| Compound | Space group | System | observed | Method | Remark | Result |
|---|---|---|---|---|---|---|
| Pt3BSi8P6 | P1 | dopants close together | - | HSE06 | - | calculated widest gap near the Fermi level 0.502 eV; calculated gap between filled and empty levels 0.000 eV |
| Cd3Zn5S2Te6 | Cm | neutral vacant sulfur site (next to 1 Cd and 3 Zn), 32 atoms per supercell | - | HSE06 | - | calculated widest gap near the Fermi level 1.596 eV; calculated gap between filled and empty levels 1.596 eV |
| ZrSSe | Pm | tantalum-on-zirconium substitution (next to 4 S and 2 Se), site fraction 1/8 | undoped ZrSSe (alloy, P-3m1): band gap 1.32 eV (optical absorption) | RS-DDH | - | calculated widest gap near the Fermi level 0.333 eV; calculated gap between filled and empty levels 0.000 eV |
| Y3Ag4InS8 | C2/m | - | - | r2SCAN0 | - | calculated widest gap near the Fermi level 2.973 eV; calculated gap between filled and empty levels 2.973 eV |
| Ag2ZnGeS4 | Pmn21 | Cd substituting for Zn, 1 in 4 | undoped Ag2ZnGeS4 (tetragonal, I-42m): band gap 2.5 eV | HSE06 | - | calculated widest gap near the Fermi level 1.870 eV; calculated gap between filled and empty levels 1.870 eV |
| TiSi4C5 | Cm | neutral carbon on the silicon site (site 4 of 4), 30 atoms per supercell | - | HSE06 | - | calculated widest gap near the Fermi level 2.196 eV; calculated gap between filled and empty levels 2.196 eV |
| Bi2Sb2SeTe5 | C2/m | - | - | r2SCAN+D3(BJ) | - | calculated widest gap near the Fermi level 0.395 eV; calculated gap between filled and empty levels 0.395 eV |
| Pb3O4 | P42/mbc | - | band gap 2.25 eV (red lead) | mTASK | - | calculated widest gap near the Fermi level 2.108 eV; calculated gap between filled and empty levels 2.108 eV |
| ZnTe | P-3m1 | - | ZnTe (F-43m): band gap 2.26 eV (298 K) | HSE06+D3(BJ) | - | calculated widest gap near the Fermi level 1.751 eV; calculated gap between filled and empty levels 1.751 eV |
| Ge3Si | Pm | - | - | HSE06 | - | calculated widest gap near the Fermi level 0.892 eV; calculated gap between filled and empty levels 0.892 eV |
| Ti2Ni2GeSi | R3m | platinum-on-nickel substitution (next to 1 Ge, 3 Si and 4 Ti), site fraction 1/8 | - | DD-r2SCANH | - | calculated widest gap near the Fermi level 0.773 eV; calculated gap between filled and empty levels 0.773 eV |
| Ag2Al2S3Te | C2 | - | - | HSE06 | - | calculated widest gap near the Fermi level 2.610 eV; calculated gap between filled and empty levels 2.610 eV |
| BaI2 | P31m | Br substituting for I (4-fold site), 1 in 18 | - | HSE06@PBE | - | calculated widest gap near the Fermi level 3.927 eV; calculated gap between filled and empty levels 3.927 eV |
| Sr3CaS4 | Cmmm | Te substituting for S (next to 1 Ca and 5 Sr), 1 in 16 | - | M06-SX | - | calculated widest gap near the Fermi level 3.304 eV; calculated gap between filled and empty levels 3.304 eV |
| Rb2MnCl5Br | I4mm | neutral chlorine on the bromine site, 36 atoms per supercell | - | DD-RSH-CAM | doubtful | calculated widest gap near the Fermi level 3.415 eV |
| MgZn2S2Se | Cm | neutral sulfur on the selenium site, 36 atoms per supercell | - | GW (G0W0 from HSE06) | - | calculated widest gap near the Fermi level 3.835 eV; calculated gap between filled and empty levels 3.835 eV |